First-principles data

PET-OMat-S+D3(BJ) (machine-learned potential) run on KCoO2 (potassium cobalt oxide) (Cmme), +3% biaxial strain in the (001) plane finished: volume = 15.0 Å3/atom; vs expt.: unstrained KCoO2 (P4/nmm): volume 14.36 Å³/atom (diffraction)
revPBE run on CsCl-type TiRu finished: volume = 14.9 Å3/atom; vs expt.: volume 14.42 Å³/atom (diffraction)
r²SCAN run on GeZr2SiO8 (Imm2) finished: volume = 10.7 Å3/atom
MACE-MPA-0 (machine-learned potential) run on Zn2Sc2O5 (zinc scandium oxide) (P6_3/mmc), -2.25% biaxial strain in the (11-20) plane finished: volume = 12.3 Å3/atom
MACE-MPA-0 (machine-learned potential) run on Si3GeSn2 (Cm), -1.5% uniaxial strain along [001] finished: volume = 25.2 Å3/atom
LDA run on TlTiOSe (Pmm2) finished: volume = 21.5 Å3/atom
PBE+D3(BJ) run on Ti2NbMoS8 (titanium niobium molybdenum sulfide) (P3m1) finished: volume = 18.1 Å3/atom
PBE run on Ni6PSn2 (P-62m) finished: volume = 13.5 Å3/atom
PBE run on ordered Si0.5Sn0.5 (Pmma), -0.75% biaxial strain in the (001) plane finished: volume = 27.5 Å3/atom
PBE run on ordered In0.5Al0.5P (P-4m2), -2% uniaxial strain along [001] finished: volume = 23.3 Å3/atom
PBE run on CdZn2O3 (cadmium zinc oxide) (Cm), +0.75% uniaxial strain along [100] finished: volume = 13.8 Å3/atom
PET-OMat-S (machine-learned potential) run on FeCoNi2 (Pmma) finished: volume = 11.0 Å3/atom